DFT results

Calculations on orthorhombic CoNiGeSi (Pmn2<sub>1</sub>) with DFT-PBEsol yield a computed band gap of 0.0 eV.
With r2SCAN+SOC, we obtain for Ca substituting for Ba in BaPtSi3 (I4mm) (1 in 5) (remark: doubtful: it includes the strain energy of another functional's geometry) a substitution energy of -0.1 eV.
Calculations on a neutral missing Al atom (VAl) (site 2 of 5) in trigonal ordered W<sub>0.5</sub>Mo<sub>0.5</sub>Al<sub>5</sub> (P312) (36-atom cell, from the pure elements) with DFT (r2SCAN) yield a defect formation energy of 2.1 eV.
With DFT-PBEsol, we obtain for a neutral missing Sr atom (VSr) in tetragonal ordered SrHf<sub>0.5</sub>Ti<sub>0.5</sub>O<sub>3</sub> (I4/m) (30-atom cell) a mean outward shift of the defect site's first shell of neighbours of 0.063 Å and a largest shift of a host atom of 0.331 Å.
With DFT (r2SCAN), we obtain for trigonal ordered Cd<sub>0.5</sub>Hg<sub>0.5</sub>Te (P3m1) a lattice constant a of 4.639 Å and a lattice constant c of 7.609 Å.
With WC, we obtain for rhombohedral Ba<sub>2</sub>ScTaS<sub>6</sub>(11-20) (R-3) (7.1 Å film) (remark: doubtful: it includes the strain energy of another functional's geometry) a surface energy of 0.5 J/m².
Calculations on B2 ruthenium aluminide(1 1 0) (Pm-3m) (4.2 Å film) with DFT-PBEsol yield a density of states within about 0.2 eV of the Fermi level of 1.595 states/eV per atom.
With DFT-PBEsol, we obtain for L11 CoPt(11-20) (9.3 Å film) a surface energy of 2.4 J/m².
Calculations on trigonal BiVC<sub>2</sub> (P3m1) with PBE+D3(BJ) yield a density of states within about 0.4 eV of the Fermi level of 0.478 states/eV per atom.
With MACE-MPA-0 (machine-learned potential), we obtain for the (0001) surface plane of trigonal SnO<sub>2</sub> (tin dioxide) (P3<sub>2</sub>21) (12.5 Å film) a surface energy of 0.2 J/m².
Calculations on tetragonal TaS<sub>4</sub> (P4/mcc) with SevenNet-l3i5 (machine-learned potential) yield a volume of 19 Å³ per atom.
With HSE06@PBE, we obtain for BiI (P-1) a computed widest gap near the Fermi level of 0.905 eV and a computed gap between filled and empty levels of 0.905 eV. Experiment gives BiI (C2/m) a band gap of 0.09 eV (ARPES).
Calculations on a neutral missing Sb atom (VSb) (next to 1 S and 5 Te) in a sheet of ordered Sb<sub>2</sub>S<sub>1.5</sub>Te<sub>1.5</sub> (20-atom cell) with RPBE (remark: doubtful) yield a work function of 5.6 eV.
Calculations on a (100) film of TiZr (about 8 Å thick ({11-20} on the underlying hexagonal axes)) with rSCAN yield a work function of 3.3 eV.
Calculations on Ga4Sc3AlO12 (P1) with hybrid DFT (HSE06) (remark: doubtful: it includes the strain energy of another functional's geometry) yield an energy of mixing from GaAlO3 and GaScO3 in the Cm structure of -24.53 meV/atom.
With r2SCAN+rVV10, we obtain for Ga substituting for Al (site 2 of 4) in Al8As7Sb (C2) (1 in 16) a substitution energy of 0.3 eV.
Calculations on a (010) film of CoCuSi<sub>2</sub> (about 11 Å thick (on the ordered crystal's own axes), with Au for the outermost Cu) with DFT-PBE yield a work function of 4.3 eV.
With PET-OMAD-S (machine-learned potential), we obtain for WC-type vanadium nitride an energy of formation of -1.4 eV per atom. Experiment gives VN (B1, Fm-3m) a formation enthalpy of -217.3 kJ/mol.
With HSE06@PBE, we obtain for a sheet of orthorhombic ordered Sn<sub>0.5</sub>Ge<sub>0.5</sub>S (Pmc2<sub>1</sub>) (4 layers) (remark: doubtful) an electron affinity of 3.0 eV.
With GFN1-xTB (tight binding), we obtain for Al3GaAs4 (Pm-3m) a volume of 17 Å³ per atom.
Calculations on rhombohedral GeSe (R3m) with DFT-PBE yield a lattice constant a of 3.977 Å, a lattice constant c of 10.34 Å, a density of 5.332 g/cm³, a mean distance to the nearest neighbour of 2.672 Å and a mean distance from Se to its 3 nearest neighbours of 2.672 Å. Experimentally, it has c = 10.01 Å (powder XRD). Experimentally, GeSe (orthorhombic, Pnma) has a density of 5.6 g/cm³ (298 K).
Calculations on a neutral missing Al atom (VAl) (site 2 of 5) in trigonal TaMnAl<sub>10</sub> (P312) (36-atom cell) with DFT-PBEsol yield a mean outward shift of the defect site's first shell of neighbours of -0.023 Å and a largest shift of a host atom of 0.176 Å.
Calculations on rhombohedral TiCrC<sub>2</sub>(11-20) (R-3m) (4.4 Å film) with PET-OMAD-S (machine-learned potential) yield a surface energy of 3.1 J/m².
With r2SCAN+D3(BJ), we obtain for substitutional Cl on the S site (ClS) in trigonal TiSSe (P-3m1) (1 in 8) a lattice constant a of 3.467 Å, a lattice constant c of 11.81 Å, a mean distance from the doped site to its 3 nearest neighbours of 2.547 Å and a change in volume per atom of 0.673 %.